Cd1 S2 Zn1 [P3m1, trigonal] by PET-OMat-S (machine-learned potential) => average volume per atom 23.1 Å3/atom
Ru2CoNi [P3m1] by MACE-MPA-0 (machine-learned potential) => G$_{Hill}$ 123.7 GPa, Hill Young's modulus E$_{H}$ 314.4 GPa, c$_{11}$ 433.6 GPa, c$_{12}$ 163.2 GPa, c$_{13}$ 121.7 GPa, c$_{33}$ 388.7 GPa
Al1 Ga2 O6 Sc1 [R$\bar{3}$, rhombohedral], R$\bar{3}$-ordered, unlike-pair fraction 0% by PBE => total-energy difference E − E(ordered R3) 2.956 meV/atom
PtPd2NiSi4 [Pm] by LDA (remark: doubtful: it includes the strain energy of another functional's geometry) => enthalpy of formation -0.63 eV/atom
Cu3 Se2 Te1 [P3m1, trigonal], +3% (0001) biaxial strain by PBEsol => DOS near E$_{F}$ (about ±0.4 eV) 0.362 states/eV per atom, energy relative to the unstrained structure 12.97 meV/atom
Ag4 Ni1 Pd1 Sn2 [Pm, monoclinic] by PBE+rVV10L => DOS near E$_{F}$ (about ±0.2 eV) 0.407 states/eV per atom
Cu1 Ni1 V1 [Imm2, orthorhombic], uniaxial [001] strain of +1.5% by PBEsol => computed bandgap energy 0.00 eV
Nb1 O8 Ta1 Zr2 [P$\bar{4}$m2, tetragonal], P = 5 GPa by PBEsol => unit-cell edge length a 3.540 Å, unit-cell edge length c 9.986 Å, crystal density 7.753 g/cc, average nearest-neighbour interatomic distance 2.063 Å, shortest Zr nearest-neighbour distance 2.065 Å, largest Zr–ligand distance in the first coordination shell 2.324 Å
Cd6 S4 Se1 Te1 [R3, rhombohedral] by MACE-MPA-0 (machine-learned potential) (remark: without LO-TO splitting) => maximum zone-center phonon frequency (no LO-TO splitting) 253 cm⁻¹
Si2 Ti1 Zr1 [Pmm2, orthorhombic], P = 15 GPa by LDA => DOS near E$_{F}$ (about ±0.2 eV) 0.470 states/eV per atom, Fermi-surface average of v$_{F}$ 5.397 10⁵ m/s
Sr3ZrTi2O9 [P4/mmm], +1.6% biaxial strain in the (001) plane by MACE-MPA-0 (machine-learned potential) => energy relative to the unstrained structure 6.957 meV/atom, average in-plane stress (σ$_{xx}$ + σ$_{yy}$)/2 (tensile > 0) 5.126 GPa
Ti [P6/mmm], +1.6% biaxial strain in the (11-20) plane by PBE => lowest ω$_{opt}$(Γ) (< 0 if imaginary) 127.8 cm⁻¹
Hf1 N6 Ti2 W3 [P3m1, trigonal] by SCAN => DOS near E$_{F}$ (about ±0.4 eV) 0.349 states/eV per atom
Co2NiSn6 [P-3m1] by PET-OMat-S (machine-learned potential) => bulk modulus B$_{0}$ 88 GPa
Ge1 Si1 [P3m1, trigonal], uniaxial [0001] strain of -1% by PBE => average volume per atom 21.8 Å3/atom
CaPbZrNbO6 [P4mm], at 5 GPa by PBEsol => DOS near E$_{F}$ (about ±0.2 eV) 0.355 states/eV per atom
Nb2O5 [Pmmn], +2% uniaxial strain along [001] by HSE06@PBE => computed direct band gap 5.054 eV; vs experimental value: unstrained Nb2O5 (orthorhombic T-phase, Pbam): band gap 3.42 eV (powder, UV-vis spectroscopy)
Ge1 O12 Si4 Sn1 [C2, monoclinic], -0.8% (001) biaxial strain by SevenNet-l3i5 (machine-learned potential) => average volume per atom 14.0 Å3/atom
Hf1 O6 Sr2 Ti1 [Pmm2, orthorhombic], +3% (010) biaxial strain by PBEsol (remark: doubtful) => electron band mass 1.30 m_e
Ge2 Si1 Sn1 [P$\bar{4}$m2, tetragonal], uniaxial [001] strain of +1.2% by PBEsol => lowest ω$_{opt}$(Γ) (< 0 if imaginary) 43.36 cm⁻¹
S2 Se3 Te3 Zr4 [P3m1, trigonal] by MACE-MPA-0 (machine-learned potential) (remark: doubtful: it includes the strain energy of another functional's geometry) => enthalpy of formation -1.10 eV/atom
F4 Hg1 Rb2 [I4/mmm, tetragonal], P = 1.5 GPa by r²SCAN => unit-cell edge length a 4.528 Å, crystal density 5.309 g/cc, average nearest-neighbour interatomic distance 2.370 Å, shortest Hg nearest-neighbour distance 2.257 Å, largest Hg–ligand distance in the first coordination shell 2.264 Å, volume change -3.408 %; vs experimental value: F4 Hg1 Rb2 (I4/mmm) at ambient pressure: a = 4.556 Å (single crystal, single-crystal diffraction)
Al2 Se1 Te1 [R3m, rhombohedral] by LDA (remark: without LO-TO splitting) => maximum zone-center phonon frequency (no LO-TO splitting) 454 cm⁻¹
Ba1 Hf2 O6 Sr1 [Fm$\bar{3}$m, cubic], +1% (111) biaxial strain by PET-MAD-S 1.6 (machine-learned potential) => average volume per atom 14.4 Å3/atom